First-principles data

At the DFT-PBEsol level, V2HfC2 (R-3m, rhombohedral) shows a lowest zone-center optical phonon frequency (negative if imaginary) of 149.8 cm⁻¹. According to MACE-MPA-0 (machine-learned potential), GaCd2LiO4 (I-42m, tetragonal) (same cell size and shape as LiZn2GaO4) has a lowest zone-center optical phonon frequency (negative if imaginary) of 106.8 cm⁻¹. According to DFT-PBEsol, Ca5SrTe6 (C2/m, monoclinic) has a lowest zone-center optical phonon frequency (negative if imaginary) of 66.79 cm⁻¹, an average high-frequency dielectric constant of 6.755, an average lattice thermal conductivity at 300 K of 6.178 W/m-K, an average lattice thermal conductivity of the isotopically pure crystal at 300 K of 6.328 W/m-K and a long-wavelength index of refraction (isotropic average) of 2.599. At the DFT (LDA) level, MoTi2Sb (P4/mmm, tetragonal) shows a lowest zone-center optical phonon frequency (negative if imaginary) of 135.1 cm⁻¹. At the DFT-PBEsol level, MgSr2Sb2 (Cmc21, orthorhombic) (uniaxial ε_[001] = -2.4%, ε⊥ = 0) shows a lowest zone-center optical phonon frequency (negative if imaginary) of 60.34 cm⁻¹. According to DFT-PBEsol, Sc2RbBr7 (Cmmm, orthorhombic) has a lowest zone-center optical phonon frequency (negative if imaginary) of 31.38 cm⁻¹, an average high-frequency dielectric constant of 4.543 and a long-wavelength index of refraction (isotropic average) of 2.131. According to DFT (r2SCAN), MgSrSb (I4/mmm, tetragonal) (same cell size and shape as CaMgSb) has a lowest zone-center optical phonon frequency (negative if imaginary) of 70.95 cm⁻¹. According to DFT (r2SCAN), Mg2PbGeN4 (Pmn21) (on the lattice of Mg2SnGeN4) has a lowest zone-center optical phonon frequency (negative if imaginary) of 74.40 cm⁻¹. According to hybrid DFT (HSE06), ThHfCl8 (I-4m2, tetragonal) has a lowest zone-center optical phonon frequency (negative if imaginary) of 39.76 cm⁻¹. At the DFT-PBEsol level, Cu6S2Se (I4/mmm, tetragonal) shows a lowest zone-center optical phonon frequency (negative if imaginary) of 25.57 cm⁻¹. At the DFT (LDA) level, TiSi2-type Al2Ru shows a lowest zone-center optical phonon frequency (negative if imaginary) of 135.5 cm⁻¹. According to DFT-PBEsol, LaO2 (C2/m) has a lowest zone-center optical phonon frequency (negative if imaginary) of 102.3 cm⁻¹, an average lattice thermal conductivity at 300 K of 8.553 W/m-K and an average lattice thermal conductivity of the isotopically pure crystal at 300 K of 8.555 W/m-K. At the PET-OMat-S (machine-learned potential) level, Zn2NiSi (I-4m2, tetragonal) shows a lowest zone-center optical phonon frequency (negative if imaginary) of 128.1 cm⁻¹. According to r²SCAN+D3(BJ)-ATM, Ba2BiNbO6 (R-3) (+2% biaxial strain in the (0001) plane) has a lowest zone-center optical phonon frequency (negative if imaginary) of -80.45 cm⁻¹, an average high-frequency dielectric constant of 5.511, a long-wavelength index of refraction (isotropic average) of 2.348 and a birefringence (ne − no) of -0.035. According to DFT-PBEsol, LuSr2AsO6 (C2/m, monoclinic) has a lowest zone-center optical phonon frequency (negative if imaginary) of 45.02 cm⁻¹, an average high-frequency dielectric constant of 4.265 and a long-wavelength index of refraction (isotropic average) of 2.065. According to DFT-PBEsol, wurtzite BP (P63mc) (+0.8% uniaxial strain along [11-20]) has a lowest zone-center optical phonon frequency (negative if imaginary) of 208.9 cm⁻¹. At the DFT-PBEsol level, B8 BaO ((10-10) plane strained biaxially by +1%) shows a lowest zone-center optical phonon frequency (negative if imaginary) of 79.01 cm⁻¹, an average lattice thermal conductivity at 300 K of 3.585 W/m-K, a κph(300 K) perpendicular to the c axis of 3.364 W/m-K, a lattice thermal conductivity in the c direction at 300 K of 4.026 W/m-K and an average lattice thermal conductivity of the isotopically pure crystal at 300 K of 3.591 W/m-K. In experiments on unstrained BaO (Fm-3m), the thermal conductivity is 2.3 W/(m K) (300 K). At the hybrid DFT (HSE06) level, PdZr2Sb3 (P-4m2, tetragonal) ((001) plane strained biaxially by +3%) shows a lowest zone-center optical phonon frequency (negative if imaginary) of 46.53 cm⁻¹. At the hybrid DFT (HSE06) level, Sc2MnAuC (P4/mmm) (at 4 GPa) (remark: not the ground state) shows a lowest zone-center optical phonon frequency (negative if imaginary) of 87.05 cm⁻¹. At the MACE-MPA-0 (machine-learned potential) level, GaNiPdBa (R3m, rhombohedral) shows a lowest zone-center optical phonon frequency (negative if imaginary) of 40.43 cm⁻¹. According to DFT-PBEsol, Zn2TiSb (P4/mmm, tetragonal) has a lowest zone-center optical phonon frequency (negative if imaginary) of 96.05 cm⁻¹. According to DFT (r2SCAN), ZnTi2Ge3 (Amm2, orthorhombic) ((100) plane strained biaxially by +2%) has a lowest zone-center optical phonon frequency (negative if imaginary) of 81.90 cm⁻¹. At the DFT-PBEsol level, pyrite-type PtN2 (uniaxial strain ε = -0.75% along [001]) shows a lowest zone-center optical phonon frequency (negative if imaginary) of 180.5 cm⁻¹, an average high-frequency dielectric constant of 17.99 and a long-wavelength index of refraction (isotropic average) of 4.241. According to HSE06+D3(BJ), Zr2SiPTe2 (P-4m2, tetragonal) has a lowest zone-center optical phonon frequency (negative if imaginary) of 77.02 cm⁻¹. At the DFT-PBEsol level, HfBa2OS3 (Immm, orthorhombic) shows a lowest zone-center optical phonon frequency (negative if imaginary) of -40.50 cm⁻¹, an average high-frequency dielectric constant of 6.194 and a long-wavelength index of refraction (isotropic average) of 2.489. At the PET-MAD-S 1.6 (machine-learned potential) level, MoSbAs (Cmc21) shows a lowest zone-center optical phonon frequency (negative if imaginary) of 122.2 cm⁻¹. At the DFT-PBEsol level, Zn3BeSeTe3 (Pmm2, orthorhombic) shows a lowest zone-center optical phonon frequency (negative if imaginary) of 49.24 cm⁻¹, an average high-frequency dielectric constant of 8.363 and a long-wavelength index of refraction (isotropic average) of 2.892. At the DFT-PBEsol level, Zn2CdSSe2 (Cm, monoclinic) (uniaxial ε_[100] = +3%, ε⊥ = 0) shows a lowest zone-center optical phonon frequency (negative if imaginary) of 54.33 cm⁻¹. At the DFT (r2SCAN) level, SnIrTe (P21/c, monoclinic) ((001) plane strained biaxially by -4.5%) shows a lowest zone-center optical phonon frequency (negative if imaginary) of 69.63 cm⁻¹. At the hybrid DFT (HSE06) level, ScGd3C (Pm-3m, cubic) (same cell size and shape as Gd3ScO) shows a lowest zone-center optical phonon frequency (negative if imaginary) of 30.59 cm⁻¹. At the DFT-PBEsol level, Na4OBrI (I4mm, tetragonal) shows a lowest zone-center optical phonon frequency (negative if imaginary) of 57.00 cm⁻¹, an average high-frequency dielectric constant of 3.311, a long-wavelength index of refraction (isotropic average) of 1.820 and a birefringence (ne − no) of -0.007. According to DFT-PBEsol, Cd3MgTe4 (Amm2, orthorhombic) has a lowest zone-center optical phonon frequency (negative if imaginary) of 27.58 cm⁻¹, an average lattice thermal conductivity at 300 K of 4.496 W/m-K and an average lattice thermal conductivity of the isotopically pure crystal at 300 K of 4.571 W/m-K.